Simulation summary

At the DFT (PBEsol) level, NbRu2Ni (P4/mmm, No. 123) shows a volume of 13.5 Å³/atom. According to DFT (PBEsol), MnFe (P-6m2, No. 187) (P-6m2 order with 56% unlike pairs) has a volume of 10.2 Å³/atom. At the SevenNet-0 (machine-learned potential) level, BaY2Se3 (P-3m1) (P3m1 order with 33% unlike pairs) shows a volume of 28.2 Å³/atom. At the PET-OMat-S (machine-learned potential) level, ordered In0.25Ga0.75Ni (R-3m, No. 166) (+4.5% uniaxial strain along [11-20]) shows a volume of 13.4 Å³/atom. At the DFT (PBEsol) level, Ta4RhAl (I422, No. 97) shows a volume of 16.7 Å³/atom. At the PET-OMAD-S (machine-learned potential) level, TaIr3Al2 (P4/mmm, No. 123) shows a volume of 14.1 Å³/atom. According to PET-OMat-S (machine-learned potential), TaZr2TiN2 (Amm2, No. 38) has a volume of 14.6 Å³/atom. According to DFT (PBEsol), Mg4CuGa (I422, No. 97) (+2.4% biaxial strain in the (110) plane) has a volume of 19.4 Å³/atom. According to DFT (r2SCAN), FeMnPtAu5 (Pmm2, No. 25) has a volume of 16.5 Å³/atom. At the MACE-MPA-0 (machine-learned potential) level, MgSnCSe (Pmm2, No. 25) shows a volume of 20.6 Å³/atom. According to DFT (r2SCAN), Mo (Im-3m, No. 229) (-0.75% biaxial strain in the (111) plane) has a volume of 15.6 Å³/atom. In experiments on unstrained Mo (Im-3m), the volume is 15.59 Å³/atom (diffraction). According to DFT (PBEsol), Ca3ScPt4 (P4/mmm, No. 123) has a volume of 19.5 Å³/atom. At the DFT (LDA) level, PtRu (R-3m, No. 166) shows a volume of 13.9 Å³/atom. At the hybrid DFT (HSE06) level, Ca3CdO (Pm-3m) shows a volume of 23.5 Å³/atom. According to DFT (PBEsol), ordered Sn0.2Ge0.8S0.4Te0.6 (I4mm, No. 107) has a volume of 24.9 Å³/atom. According to DFT (r2SCAN), CaAl2Sb (P4/mmm, No. 123) has a volume of 22.5 Å³/atom. According to MACE-MPA-0 (machine-learned potential), Zr2NbSi2 (P4/mbm, No. 127) (-3.6% uniaxial strain along [110]) has a volume of 17.4 Å³/atom. At the SevenNet-l3i5 (machine-learned potential) level, TaNbMo12 (R-3) shows a volume of 16.2 Å³/atom. At the DFT (r2SCAN) level, chalcopyrite CdGeP2 (I-42d, No. 122) shows a volume of 22.5 Å³/atom. In the lab, it shows a volume of 22.15 Å³/atom (diffraction). At the PET-OMAD-S (machine-learned potential) level, Ca2Ni2O5 (P4/mmm, No. 123) (+3.6% biaxial strain in the (110) plane) shows a volume of 11.5 Å³/atom. At the PET-OMat-S (machine-learned potential) level, Na3Cu3P2S8 (P1, No. 1) shows a volume of 20.7 Å³/atom. At the BEEF-vdW level, FrAgCu2S2 (C2/m) shows a volume of 31.8 Å³/atom. At the DFT (PBEsol) level, VCo4Ga3 (I4/mmm, No. 139) shows a volume of 11.5 Å³/atom. According to SevenNet-0 (machine-learned potential), SnP2 (Pa-3, No. 205) has a volume of 21.7 Å³/atom.